Simulation summary

When the Ba2Pb (0 0 1) surface in Pnma, #62 (t_film = 21.2 Å) is calculated with DFT (r2SCAN), the surface energy is 0.7 J/m2. When a neutral Cu interstitial in TlAsTe2 in R3m, #160 (28 atoms per supercell, pure elements as reference) is calculated with r2SCAN+SOC (remark: doubtful: it includes the strain energy of another functional's geometry), the defect formation energy is 0.4 eV. When a 2D sheet of ZrSe2 in P63mc, #186 (4-layer-thick film) is calculated with r2SCAN+D3(BJ) (remark: doubtful), the electron affinity is 5.3 eV. Measurements on ZrSe2 (P-3m1) find an electron affinity of 5.02 eV ((001) face, photoemission threshold minus known band gap). When N substituting for C in Zr3C2S in P63/mmc (1 in 16) is calculated with MS0, the density of states within about 0.4 eV of the Fermi level is 0.237 states/eV per atom. When a 2D sheet of TaWS2Se2 is calculated with DFT-LDA (remark: doubtful), the work function is 5.9 eV. When YLuO3 in R-3, #148 is calculated with DFT (r2SCAN), the lattice constant a is 5.705 Å and the lattice constant c is 14.97 Å. When the ordered ZnSe0.5Te0.5 (1 1 0) surface in I-42d, #122 (t_film = 18.6 Å) is calculated with N12-SX, the calculated band gap is 2.5 eV. Experimentally, bulk ZnSe0.5Te0.5 (alloy, F-43m) has a band gap of 2.3 eV. When a neutral F interstitial in BaLa2S4 in Cmcm, #63 (supercell of 28 atoms) is calculated with DFT (PBEsol) (remark: doubtful: the moment doesn't fit the electron count, so bands are partly filled on this k-mesh), the net spin moment of the cell is 0.518 μB and the largest spin moment on one atom is 0.086 μB. When the Y2IrSi (0 1 0) surface in Amm2, #38 (t_film = 4.1 Å) is calculated with HSE12, the density of states within about 0.2 eV of the Fermi level is 0.722 states/eV per atom. We ran hybrid DFT (HSE06) on Rb2LiInF6 in Fm-3m, #225 and found that its calculated widest gap near the Fermi level is 7.848 eV and its calculated gap between filled and empty levels is 7.848 eV. We ran DFT (PBEsol) on the Ge3Si2C (1 0 0) surface in I-4m2, #119 (slab thickness 7.4 Å, H-passivated) and found that its surface energy relative to the bulk and H2 molecules is -0.213 J/m². We ran EV93 on a 2D sheet of AlSiTe in R-3m, #166 (2-layer-thick film) and found that its ionization energy is 4.4 eV. We ran HSE12 on the RbLiSnF6 (11-20) surface in P312, #149 (t_film = 10.8 Å) and found that its ionization energy is 8.6 eV. When a neutral Ir-on-Ni antisite in CaIrNi in C2/m (36-atom cell, from the pure elements) is calculated with r2SCAN+rVV10 (remark: doubtful: it includes the strain energy of another functional's geometry), the defect formation energy is -0.5 eV. We ran DFT (PBEsol) on the InSn5 (0 1 0) surface in Cmmm, #65 (t_film = 21.6 Å) (remark: doubtful) and found that its surface energy is 0.5 J/m2. We ran hybrid DFT (HSE06) on Ge substituting for Sb in Hf3Ti7Ga3Sb3 in P-62m (1 in 6) and found that its density of states within about 0.4 eV of the Fermi level is 0.441 states/eV per atom. When Y5PdCu4 in P4/mmm, #123 is calculated with DFT (r2SCAN), the lattice constant a is 3.487 Å, the lattice constant c is 17.18 Å, the density is 6.397 g/cm³, the mean distance to the nearest neighbour is 3.000 Å and the shortest distance between two atoms is 2.995 Å. When BaSr in P-3m1 is calculated with OFR2 (remark: doubtful: it includes the strain energy of another functional's geometry), the energy of formation is 0.0 eV/atom. We ran hybrid DFT (HSE06) on the neutral Pt vacancy in half-Heusler YbPtSb (24 atoms per supercell, pure elements as reference) (remark: doubtful: it includes the strain energy of another functional's geometry) and found that its defect formation energy is 0.6 eV. We ran hybrid DFT (HSE06) on the WFe2Al (1 1 0) surface in P4/mmm, #123 (t_film = 12.1 Å) and found that its density of states within about 0.2 eV of the Fermi level is 0.361 states/eV per atom. We ran hybrid DFT (HSE06) on the SrO2 (1 0 0) surface in Immm, #71 (t_film = 6.3 Å) and found that its calculated smallest direct gap is 3.067 eV. When the (11-20) surface of Ca2AsI in R-3m (6.5 Å film) is calculated with r2SCAN+rVV10, the surface energy is 0.9 J/m2. We ran PET-OMat-S (machine-learned potential) on ordered Mo0.375W0.625N in C2/m, #12 and found that its bulk modulus is 378 GPa. When Lu2Te3 in R-3 is calculated with DFT (r2SCAN), the lattice constant a is 7.435 Å and the lattice constant c is 21.26 Å.